DFT results

Calculations on orthorhombic FePtPdNi [Pmmm] with GGA-PBE yield a mean atomic volume of 13.7 Å3/atom.
With GGA-PBEsol, we obtain for rhombohedral HfTi₄C₂N₃ [R3m] ((0001)-plane biaxial strain: +0.5%) a mean atomic volume of 10.1 Å3/atom.
In the lab, HfNBr (Pmmn) shows a volume of 21.12 Å³/atom (diffraction). Calculations on beta-HfNBr [R3̄m] with MACE-MPA-0+D3(BJ) (machine-learned potential) yield a mean atomic volume of 18.7 Å3/atom.
Calculations on orthorhombic TiNbAl₆ [Cmmm] with PET-MAD-S 1.6 (machine-learned potential) yield a mean atomic volume of 15.7 Å3/atom.
Calculations on tetragonal Mg₂SSe [P4/mmm] (uniaxial strain ε = -0.75% along [110]) with GGA-PBEsol yield a mean atomic volume of 18.7 Å3/atom.
With GGA-PBEsol, we obtain for orthorhombic W₂MoSi₆ [C222] ((001)-plane biaxial strain: +0.5%) a mean atomic volume of 13.4 Å3/atom.
In experiments on unstrained NiSi (Pnma), the volume is 12.10 Å³/atom (diffraction). With r²SCAN, we obtain for orthorhombic NiSi [Pmmn] (uniaxial strain ε = -0.75% along [100]) a mean atomic volume of 11.3 Å3/atom.
Calculations on orthorhombic Ti₂TaMoSe₈ [Pmm2] with LDA yield a mean atomic volume of 20.3 Å3/atom.